1. TiCoSi (P-62m, no. 189), +2.4% strain along [11-20], no Poisson relaxation: OFR2 average DOS within approximately ±0.2 eV of the Fermi level 0.733 states/eV per atom, energy difference ΔE with respect to the unstrained lattice 6.772 meV atom⁻¹, uniaxial stress σ (positive in tension) 7.485 GPa
2. vacancy-ordered layered perovskite Cs3Bi2Br9, +1.5% equibiaxial strain in (0001): DD-r²SCANH theoretical E_g^dir 4.370 eV [lab value: unstrained Cs3Bi2Br9 (trigonal layered perovskite derivative, P-3m1): optical gap = 2.6 eV (powder, UV-vis diffuse reflectance)]
3. Pb2Zn2SeSTe2 (Pm, no. 6), keeping the Pb2Sn2SeSTe2 lattice: DFT-PBEsol (remark: doubtful: a control may not isolate what it is meant to, or may not be quite as described; without LO-TO splitting) highest optical phonon frequency at Γ 304 1/cm
4. LiHg2AlSe4 (I-4, no. 82), (110) plane strained biaxially by +3%, remaining dimensions unchanged: DFT-r2SCAN (remark: without LO-TO splitting) highest optical phonon frequency at Γ 340 1/cm